DFT results

HSE06 hybrid DFT predicts that double perovskite Ba2HoRuO6 (remark: 4f levels left out) has a computed VBM–CBM gap of 2.2 eV.
GW (G0W0 from r²SCAN) predicts that CaBiO3 (R3) has a computed VBM–CBM gap of 3.2 eV.
HSE06 hybrid DFT predicts that Cs2Hg3CdF12 (R-3m) has a computed VBM–CBM gap of 0.0 eV.
HSE06 hybrid DFT predicts that KPuGeS3 (P21/m) has a computed VBM–CBM gap of 1.4 eV.
HSE06 hybrid DFT predicts that CsLi2AcBi2 (P-3m1) has a computed VBM–CBM gap of 1.1 eV.
HSE06 hybrid DFT predicts that AgCuRuO4 (Imma) has a computed VBM–CBM gap of 0.6 eV.
HSE06 hybrid DFT predicts that La3TiN4 (Pmn21) has a computed VBM–CBM gap of 0.0 eV.
HSE06 hybrid DFT gives SrAl(PO4)2 (P-3m1) a computed VBM–CBM gap of 0.0 eV.
HSE06 hybrid DFT gives Na3FeH7 (P42/mnm) a computed VBM–CBM gap of 3.9 eV.
GW (G0W0 from r²SCAN) gives chrysoberyl (beryllium aluminum oxide) a computed VBM–CBM gap of 10.0 eV. When it is measured, the band gap is 9.0 eV (single crystal, 300 K, estimate from VUV reflection and luminescence excitation spectra).
r2SCAN meta-GGA gives AgMg2PuO6 (R3) a computed VBM–CBM gap of 1.0 eV.
HSE06 hybrid DFT gives Li2PdBr6 (P-31m) a computed VBM–CBM gap of 2.0 eV.
HSE06 hybrid DFT gives MgMnAs2O7 (P21/c) a computed VBM–CBM gap of 3.6 eV.
HSE06 hybrid DFT gives Cs2U3S8 (C2/m) a computed VBM–CBM gap of 0.5 eV.
r2SCAN meta-GGA predicts that Zr3Ir2CuZn2Al (Amm2) has a computed VBM–CBM gap of 0.0 eV.
r2SCAN meta-GGA predicts that CaAu4Ga2 (I4/mmm) has a computed VBM–CBM gap of 0.0 eV.